Simulation summary

Task: estimate the DFT (PBE) result for ordered SrHf0.5Ti0.5O3 (space group #123) (at 4 GPa).
Answer: cell volume per atom 12.9 Å³/atom

Task: estimate the DFT (PBE) result for MoAg (space group #221).
Answer: cell volume per atom 16.7 Å³/atom

Task: estimate the optB88-vdW result for BiTaSe4 (space group Cm) (+1% biaxial strain in the (100) plane).
Answer: cell volume per atom 27.7 Å³/atom

Q: What does rev-vdW-DF2 give for ordered Sn0.5Ge0.5Se0.25S0.5Te0.25 (space group #6) (-1.6% uniaxial strain parallel to [001])?
A: The cell volume per atom is 25.7 Å³/atom.

Task: estimate the RPBE result for Sr2CuWSe6 (space group #225).
Answer: cell volume per atom 26.2 Å³/atom

Task: estimate the DFT (PBEsol) result for β-Fe2PO5 (space group I41/amd) (+1% uniaxial strain along [110]).
Answer: cell volume per atom 11.1 Å³/atom
Measurements on unstrained Fe2PO5 (I41/amd) find a volume of 11.13 Å³/atom (17 K, diffraction).

Q: What does SevenNet-0 (machine-learned potential) give for TiZrCN (space group #123) (+3% uniaxial strain parallel to [100])?
A: The cell volume per atom is 11.7 Å³/atom.

Q: What does r2SCAN meta-GGA give for Li2Sn (space group #225)?
A: The cell volume per atom is 23.1 Å³/atom.

Task: estimate the DFT (PBE) result for GeSi2O6 (space group #5) (-2.25% equibiaxial strain in (100)).
Answer: cell volume per atom 13.2 Å³/atom

Task: estimate the r2SCAN meta-GGA result for W7Re (space group #115).
Answer: cell volume per atom 16.0 Å³/atom

Task: estimate the MACE-MPA-0 (machine-learned potential) result for SnWO5 (space group #26) (-2% uniaxial strain parallel to [001]).
Answer: cell volume per atom 17.0 Å³/atom

Q: What does RPBE give for ordered Rb0.5Li0.5SnCl3 (space group #123) (at 3 GPa)?
A: The cell volume per atom is 32.6 Å³/atom.

Task: estimate the MACE-MPA-0+D3(BJ) (machine-learned potential) result for ordered Hf0.75Zr0.25S1.5Se0.5 (space group #8) (+2.4% equibiaxial strain in (100)).
Answer: cell volume per atom 23.1 Å³/atom

Q: What does DFT-LDA give for BeY3PS4 (space group #215)?
A: The cell volume per atom is 21.2 Å³/atom.

Q: What does CHGNet 0.3.0 (machine-learned potential) give for monoclinic aluminum niobate (+1% uniaxial strain parallel to [001])?
A: The cell volume per atom is 12.3 Å³/atom.

Task: estimate the MACE-MPA-0 (machine-learned potential) result for Ru3IrO8 (space group #65) (+1% equibiaxial strain in (010)).
Answer: cell volume per atom 11.1 Å³/atom